Computed values

Q: What does DFT (LDA) give for Heusler MnNi2Si?
A: The average volume per atom is 10.8 Å³/atom.

Task: estimate the DFT (PBE) result for Zr2FeSe2S2 (Cm) (-1% biaxial strain in the (001) plane).
Answer: magnetic moment 0.29 Bohr magnetons per atom

Task: estimate the PET-MAD-S 1.6+D3(BJ) (machine-learned potential) result for HfNF (F-43m).
Answer: bulk modulus B 233 GPa

Measurements on ZrO2 (P42/nmc) find a highest zone-centre phonon of 648 cm⁻¹ (tetragonal, powder, Raman spectroscopy).
Q: What does optB88-vdW give for ZrO2 (P42/nmc) (remark: without LO-TO splitting)?
A: The ω_max(Γ) is 633 cm-1.

Task: estimate the RPBE result for Hf2P (P-62m).
Answer: ΔEf -0.88 eV/atom

Task: estimate the DFT (PBE) result for Ru2PtNi (P4mm) (+2.4% biaxial strain parallel to (001), zero out-of-plane strain).
Answer: mean density of states in a window of roughly ±0.2 eV centred on EF 1.372 states/eV per atom, mean magnitude of the group velocity on the Fermi surface 3.377 10⁵ m/s, E_strained − E_unstrained 25.93 meV atom⁻¹ and mean in-plane stress σ∥ (positive = tensile) 12.19 GPa

Q: What does PET-OMAD-S (machine-learned potential) give for a 2D sheet of HfPtSe2Te2 (+0.75% in-plane biaxial strain)?
A: The E_strained − E_unstrained is 0.905 meV atom⁻¹ and the average in-plane stress σ2D (+ tensile, − compressive) is 0.486 N/m.

Task: estimate the DFT (LDA) result for defect chalcopyrite CdAl2Te4 (biaxially strained by +3% in the (001) plane).
Answer: directionally averaged hole effective mass (harmonic mean) 0.281 m₀, E_strained − E_unstrained 6.026 meV atom⁻¹ and mean in-plane stress σ∥ (positive = tensile) 1.030 GPa

Q: What does rev-vdW-DF2 give for Fe2AsBr (P-6m2) (at 5 GPa)?
A: The mean density of states in a window of roughly ±0.2 eV centred on EF is 0.897 states/eV per atom, the mean magnitude of the group velocity on the Fermi surface is 1.862 10⁵ m/s, the spin polarization near EF is -58.72 % and the max. atomic spin moment ms is 1.742 μ_B.

Task: estimate the DFT (r2SCAN) result for Pb2ZrSnO6 (Pmm2) (+0.75% uniaxial strain parallel to [100]).
Answer: electron effective mass m* 0.35 m₀

Q: What does DFT (r2SCAN) give for Nb4VN5 (I4/m)?
A: The mean density of states in a window of roughly ±0.2 eV centred on EF is 0.446 states/eV per atom, the spin polarization near EF is 26.79 % and the max. atomic spin moment ms is 1.745 μ_B.

Q: What does MS2 give for NbWO4 (I-4m2) (remark: doubtful: it includes the strain energy of another functional's geometry)?
A: The ΔEf is -2.15 eV/atom.

Task: estimate the PET-MAD-S 1.6 (machine-learned potential) result for Li2In2SeS3 (C2).
Answer: minimum optical phonon frequency ω_min at the Γ point (imaginary modes negative) 82.30 cm-1

Q: What does DFT (PBEsol) give for rutile SnO2 (P42/mnm)?
A: The minimum optical phonon frequency ω_min at the Γ point (imaginary modes negative) is 102.8 cm-1.

Task: estimate the MACE-MPA-0 (machine-learned potential) result for Co3Pd (P-6m2) (remark: without LO-TO splitting).
Answer: ω_max(Γ) 245 cm-1

Q: What does SCAN give for Zr2CSi (Pmmn) (at 12 GPa)?
A: The mean density of states in a window of roughly ±0.2 eV centred on EF is 0.239 states/eV per atom.

In the lab, Cs2WCl6 (Fm-3m) shows a formation enthalpy of -1446 kJ/mol (298 K, combustion calorimetry).
Task: estimate the DFT (PBEsol) result for vacancy-ordered double perovskite Cs2WCl6 (Fm-3m).
Answer: ΔEf -1.45 eV/atom

Task: estimate the DFT (PBEsol) result for GaAlN2 (R3m) (in the InAlN2 lattice).
Answer: calculated direct band gap 1.343 eV

Experimentally, CsH (Fm-3m) has a band gap of 4.4 eV (at zero pressure).
Q: What does GW (G0W0 from PBE) give for CsH (Pm-3m)?
A: The calculated direct band gap is 4.493 eV.

Q: What does DFT (PBEsol) give for MnFe2Ni9 (P-3m1)?
A: The average volume per atom is 10.7 Å³/atom.

Task: estimate the DFT (r2SCAN) result for Sc2Ti2O7 (C2/m) (biaxially strained by +1.5% in the (010) plane).
Answer: E_strained − E_unstrained 3.822 meV atom⁻¹ and mean in-plane stress σ∥ (positive = tensile) 3.306 GPa

Task: estimate the DFT (r2SCAN) result for SbFeO3 (R3m) (+0.75% uniaxial strain along [0001]).
Answer: directionally averaged hole effective mass (harmonic mean) 1.404 m₀, max. atomic spin moment ms 3.976 μ_B, E_strained − E_unstrained 0.204 meV atom⁻¹ and σ (uniaxial, tension positive) 0.912 GPa

Task: estimate the SevenNet-0 (machine-learned potential) result for TiV4Si3 (I4/mcm).
Answer: average volume per atom 13.4 Å³/atom

Q: What does DFT (PBE) give for CsLiH4SO5 (Cm) (+1.5% biaxial strain in the (001) plane)?
A: The total (electronic + ionic) dielectric constant is 6.7.

Q: What does PET-MAD-S 1.6 (machine-learned potential) give for Al2PN (P-4m2) (at 2 GPa) (remark: without LO-TO splitting)?
A: The ω_max(Γ) is 557 cm-1.

Q: What does HSE06@PBE give for MgSnO2 (Imma) (+0.5% uniaxial strain parallel to [010])?
A: The calculated VBM–CBM gap is 2.37 eV.

Task: estimate the DFT (PBEsol) result for Pb5Ge2Si5 (Pmm2) (on the lattice of Sn5Ge2Si5).
Answer: average nearest-neighbour interatomic distance 2.510 Å and average Pb-site bond length (4 nearest neighbors) 2.661 Å

Task: estimate the DFT (LDA) result for Ti2CO (R-3m) (-2% biaxial strain in the (11-20) plane).
Answer: mean density of states in a window of roughly ±0.2 eV centred on EF 0.394 states/eV per atom

Task: estimate the DFT (r2SCAN) result for BaTaO3 (Pm-3m) (-1% biaxial strain in the (001) plane).
Answer: mean density of states in a window of roughly ±0.2 eV centred on EF 0.226 states/eV per atom

Task: estimate the DFT (PBE) result for YNbSe4 (P-4m2) (remark: doubtful).
Answer: mean density of states in a window of roughly ±0.2 eV centred on EF 0.237 states/eV per atom

Experiment gives HfO2 (P21/c) at ambient pressure a volume of 11.53 Å³/atom (diffraction).
Q: What does MACE-MPA-0+D3(BJ) (machine-learned potential) give for tetragonal HfO2 (at 15 GPa)?
A: The average volume per atom is 10.3 Å³/atom.

Q: What does DFT (PBE) give for TiSnSe (P3m1)?
A: The mean density of states in a window of roughly ±0.2 eV centred on EF is 0.709 states/eV per atom and the mean magnitude of the group velocity on the Fermi surface is 3.689 10⁵ m/s.